Calculated properties

We ran LAK on NaMgBO3 (space group C2/c) and found that its electron effective mass is 0.47 electron masses. We ran PBEsol on wurtzite AlN (space group P63mc) (-1% uniaxial strain along [0001]) and found that its electron effective mass is 0.30 electron masses. We ran LAK on Ga2AlBAs4 (space group Cm) and found that its electron effective mass is 0.29 electron masses. We ran rVV10 on Sr2BiNbO6 (space group Pmm2) (remark: doubtful) and found that its electron effective mass is 1.67 electron masses. We ran PBE on SnGeSi10 (space group Cm) (-2% biaxial strain in the (100) plane) (remark: doubtful) and found that its electron effective mass is 0.29 electron masses. When Zn4S3Se (space group Pm) (+1.5% [001] uniaxial strain, lateral dimensions fixed) is calculated with PBEsol, the electron effective mass is 0.15 electron masses. We ran PBE+D3(BJ) on W4SeS7 (space group Cm) (-2% biaxial strain in the (100) plane) (remark: doubtful) and found that its electron effective mass is 0.44 electron masses. When WSe3 (space group P4/ncc) (-1% biaxial strain in the (001) plane) is calculated with r2SCAN+D3(BJ), the electron effective mass is 0.33 electron masses. When TaNbO5 (space group Pmc21) (-0.75% equibiaxial strain in (001)) is calculated with PBEsol, the electron effective mass is 0.73 electron masses. When In2YAlN4 (space group Ama2) is calculated with LDA, the electron effective mass is 0.14 electron masses. When cubic SrTiO3 (space group Pm-3m) (+1% uniaxial strain along [110]) is calculated with PBEsol, the electron effective mass is 0.54 electron masses. As measured, SrTiO3 (Pm-3m) has an electron mass of 1.5 mₑ (a cyclotron mass, at a low temperature, by quantum oscillations, on electron-doped single crystals). We ran LDA on ScGe2SbTe5 (space group P3m1) (+1% (10-10) biaxial strain, out-of-plane dimension fixed) and found that its electron effective mass is 0.22 electron masses. We ran r2SCAN on ZnRh2O4 spinel and found that its electron effective mass is 0.54 electron masses. We ran PBEsol on Cd5ZnS6 (space group R3) (-1% biaxial strain in the (0001) plane) and found that its electron effective mass is 0.13 electron masses. When InScN2 (space group R3m) is calculated with PBE, the electron effective mass is 0.19 electron masses. We ran LAK on YScN2 (space group P4/mmm) (remark: doubtful) and found that its electron effective mass is 0.27 electron masses.